Simulation summary

According to PET-OMat-S (machine-learned potential), PdAgNiIn (P3m1) (remark: without LO-TO splitting) has an ω_max(Γ) of 227 cm^-1. At the SevenNet-0 (machine-learned potential) level, GeSb2S4 (I-4m2) (remark: without LO-TO splitting) shows an ω_max(Γ) of 214 cm^-1. At the PET-OMAD-S+D3(BJ) (machine-learned potential) level, HfZrSe4 (P-3m1) (+2.4% shear strain between [1-100] and [11-20]) (remark: without LO-TO splitting) shows an ω_max(Γ) of 271 cm^-1. At the PBEsol level, LaIr3Ge2 (P6/mmm) (+3% uniaxial strain along [1-100]) (remark: without LO-TO splitting) shows an ω_max(Γ) of 271 cm^-1. According to PBE, B1 hafnium carbide (-0.8% biaxial strain in the (001) plane) (remark: without LO-TO splitting) has an ω_max(Γ) of 449 cm^-1. At the PET-OMAD-S (machine-learned potential) level, Hf2TiC3 (Immm) (remark: without LO-TO splitting) shows an ω_max(Γ) of 660 cm^-1. According to rVV10, hcp aluminum (P6_3/mmc) (+1% biaxial strain in the (0001) plane) (remark: without LO-TO splitting) has an ω_max(Γ) of 314 cm^-1. At the LDA level, Mo2SSe2Te (P3m1) (+1.5% biaxial strain in the (0001) plane, other dimensions held) (remark: without LO-TO splitting) shows an ω_max(Γ) of 417 cm^-1. At the r²SCAN level, rock-salt scandium monocarbide (remark: without LO-TO splitting) shows an ω_max(Γ) of 432 cm^-1. At the PBE level, IrRh (P4/mmm) (remark: without LO-TO splitting) shows an ω_max(Γ) of 206 cm^-1. At the LDA level, SiGe (P3m1) (+3% biaxial strain in the (0001) plane) (remark: without LO-TO splitting) shows an ω_max(Γ) of 472 cm^-1. Measurements on Si0.5Ge0.5 (diamond-type random alloy, Fd-3m) find a highest zone-centre phonon of 490 cm⁻¹ (film, 300 K, Raman scattering). At the PET-OMat-S (machine-learned potential) level, CdZnTe2 (P3m1) (remark: without LO-TO splitting) shows an ω_max(Γ) of 164 cm^-1.